Q: What does r2SCAN meta-GGA give for CuFe2InTe4 (#121)?
A: The max. atomic moment is 3.28 Bohr magnetons, the saturation magnetisation μ_0M_s is 0.00 T and the energy by which FM order is favored over the best competing order is -157 meV per magnetic atom.

Task: estimate the r2SCAN meta-GGA result for CaSc2ZnN (#123).
Answer: max. atomic moment 0.06 Bohr magnetons, saturation magnetisation μ_0M_s 0.05 T, magnitude of the spin polarization at the Fermi level 16 % and energy by which FM order is favored over the best competing order 1 meV per magnetic atom

Q: What does r2SCAN meta-GGA give for GdCo2Be3 (#191)?
A: The max. atomic moment is 7.12 Bohr magnetons, the saturation magnetisation μ_0M_s is 0.00 T, the magnitude of the spin polarization at the Fermi level is 0.0 % and the energy by which FM order is favored over the best competing order is -20.9 meV per magnetic atom.

Task: estimate the r²SCAN+rVV10 result for post-perovskite dimanganese trioxide (#63).
Answer: max. atomic moment 3.99 Bohr magnetons, saturation magnetisation μ_0M_s 0.00 T and energy by which FM order is favored over the best competing order -49 meV per magnetic atom
Experiment gives Mn2O3 (Pbca) an ordered moment of 4.2 μB (for Mn, 2 K, neutron powder diffraction).

Task: estimate the r²SCAN+rVV10 result for CuHgO2 (#12).
Answer: max. atomic moment 0.60 Bohr magnetons, saturation magnetisation μ_0M_s 0.00 T and energy by which FM order is favored over the best competing order -31 meV per magnetic atom

Task: estimate the r2SCAN meta-GGA result for WFeSi (Pnma).
Answer: max. atomic moment 0.73 Bohr magnetons, saturation magnetisation μ_0M_s 0.00 T, magnitude of the spin polarization at the Fermi level 0.0 % and energy by which FM order is favored over the best competing order -35 meV per magnetic atom

Q: What does r²SCAN+U give for LiFe2F6 (#12) (remark: the magnetic order is undecided)?
A: The max. atomic moment is 4.04 Bohr magnetons, the saturation magnetisation μ_0M_s is 0.11 T and the energy by which FM order is favored over the best competing order is -31 meV per magnetic atom.

Q: What does r²SCAN+U give for chromic oxide (Cr2O3) (#14)?
A: The max. atomic moment is 2.39 Bohr magnetons, the saturation magnetisation μ_0M_s is 0.00 T and the energy by which FM order is favored over the best competing order is -28 meV per magnetic atom.
In the lab, Cr2O3 (R-3c) shows an ordered moment of 2.76 μB (for Cr, extrapolated to 0 K).

Task: estimate the r2SCAN meta-GGA result for Sc3In (#221).
Answer: max. atomic moment 0.48 Bohr magnetons, saturation magnetisation μ_0M_s 0.24 T, magnitude of the spin polarization at the Fermi level 72 % and energy by which FM order is favored over the best competing order 11 meV per magnetic atom
When Sc3In (P63/mmc) is measured, the ordered moment is 0.045 μB (for Sc, zero-field magnetization extrapolated to T = 0) and the saturation moment per atom is 0.03 μB.

Task: estimate the GGA-PBE result for La2Mg (I4/mmm).
Answer: max. atomic moment 0.12 Bohr magnetons, saturation magnetisation μ_0M_s 0.05 T, magnitude of the spin polarization at the Fermi level 8 % and energy by which FM order is favored over the best competing order 2 meV per magnetic atom

Q: What does r²SCAN+U give for LiCrTcO4 (#36)?
A: The max. atomic moment is 2.48 Bohr magnetons, the saturation magnetisation μ_0M_s is 0.50 T and the energy by which FM order is favored over the best competing order is -115.5 meV per magnetic atom.

Q: What does r2SCAN meta-GGA give for Li4Cr5O11 (#12) (remark: the magnetic order is undecided)?
A: The max. atomic moment is 2.36 Bohr magnetons, the saturation magnetisation μ_0M_s is 0.38 T, the magnitude of the spin polarization at the Fermi level is 90 % and the energy by which FM order is favored over the best competing order is -19.1 meV per magnetic atom.